Simulation summary

* BaSeF (No. 64): r2SCAN+rVV10 average volume per atom 25.2 Å³ per atom
* BaP3 (C2/m): r2SCAN+rVV10 average volume per atom 24.6 Å³ per atom
* ordered In₀.₇₅Al₀.₂₅N (No. 8): r2SCAN average volume per atom 14.2 Å³ per atom
* MnNi₆Al (No. 225): r2SCAN average volume per atom 11.1 Å³ per atom
* HfNi4P2 (P42/mnm): r2SCAN average volume per atom 11.9 Å³ per atom
* SrLaIn (Pnma): r2SCAN average volume per atom 35.0 Å³ per atom
* HgZn₂SeS₂ (No. 36): r2SCAN+rVV10 average volume per atom 22.1 Å³ per atom
* CdCr₂SeS₃ (No. 44): HSE06 average volume per atom 20.2 Å³ per atom
* Hf2NbIn (Fm-3m): r2SCAN average volume per atom 20.5 Å³ per atom
* ordered Sr₀.₇₅Ca₀.₂₅SiO₃ (No. 5): r2SCAN average volume per atom 13.4 Å³ per atom
* Tm₂Ni₂Cd₃ (No. 65): r2SCAN average volume per atom 19.8 Å³ per atom
* α-NaAlH₄: r2SCAN average volume per atom 11.3 Å³ per atom; vs measured: volume 11.92 Å³/atom (diffraction)
* beta-BiFeO3 (Pnma): r2SCAN+U average volume per atom 12.0 Å³ per atom; vs measured: BiFeO3 (R3c): volume 12.48 Å³/atom (diffraction)
* Re₂Co₃Al (No. 65): r2SCAN average volume per atom 12.3 Å³ per atom
* Al4V2O9 (P-3c1): HSE06 average volume per atom 9.0 Å³ per atom
* LaCu₂O₄ (No. 15): r2SCAN+U average volume per atom 12.1 Å³ per atom